DFT results

Q: What does HSE03 give for ordered Mg0.5Zn0.5Se (P-6m2)?
A: The calculated minimum direct energy gap is 0.831 eV.

Q: What does WC give for LuBiC3N6 (R3) (+1% (0001) biaxial strain)?
A: The calculated minimum direct energy gap is 2.999 eV.

Task: estimate the TASK result for ordered BeS0.5Se0.5 (I-42d) (-1% (100) biaxial strain).
Answer: calculated minimum direct energy gap 3.900 eV

Task: estimate the SG4 result for magnesium lanthanum tin oxide (MgLa2SnO6) (R-3).
Answer: calculated minimum direct energy gap 4.315 eV

Q: What does GAM give for ordered Cd0.375Hg0.625O (P1) (at p = 4 GPa)?
A: The calculated minimum direct energy gap is 0.727 eV.

Q: What does B1WC give for BaRhO6I (P312)?
A: The calculated minimum direct energy gap is 3.339 eV.

Q: What does HSE06@PBE give for PbBrCl (Cmmm) (constrained to the CaBrCl lattice)?
A: The calculated minimum direct energy gap is 3.076 eV.

Q: What does HSE06 give for AlB3As4 (R3m) (+1% strain applied along the [1-100] axis)?
A: The calculated minimum direct energy gap is 1.573 eV, the total energy per atom referenced to zero strain is 1.123 meV/atom and the uniaxial stress σ (positive in tension) is 2.297 GPa.

Q: What does HSE06 give for molybdenum oxide (MoO3) (Cmcm) (+2% [100] uniaxial strain, lateral dimensions fixed)?
A: The calculated minimum direct energy gap is 1.812 eV.
In the lab, MoO3 (orthorhombic alpha-MoO3, Pnma) shows a smallest direct gap of 3.2 eV (nanostructure, diffuse reflectance spectroscopy).

Q: What does PBEsol+D3 give for C3HClTe3 (P21/c)?
A: The calculated minimum direct energy gap is 1.196 eV.

Task: estimate the HSE06@PBE result for LaHfNO2 (I212121) (at p = 2.5 GPa).
Answer: calculated minimum direct energy gap 3.998 eV
Experimentally, LaHfNO2 (Pnma) at ambient pressure has a band gap of 3.35 eV.

Q: What does HSE06 give for Na2ScInCl6 (R3) (+2.25% uniaxial strain along [1-100])?
A: The calculated minimum direct energy gap is 3.693 eV.

Task: estimate the evGW0@PBEsol result for ordered LiInTe1.5S0.5 (C2).
Answer: calculated minimum direct energy gap 2.513 eV

Task: estimate the rev-vdW-DF2 result for C2Cl6Zn (P21/c) (at p = 2 GPa).
Answer: calculated minimum direct energy gap 3.434 eV

Q: What does r2SCAN+D3(BJ) give for C14H8S2 (P21/c)?
A: The calculated minimum direct energy gap is 2.803 eV.
In the lab, it shows an optical gap of 3.25 eV (powder, absorption edge in diffuse reflectance).

Q: What does HSE06 give for In4Al3P3As4 (R3m) (at p = 4.5 GPa)?
A: The calculated minimum direct energy gap is 1.836 eV.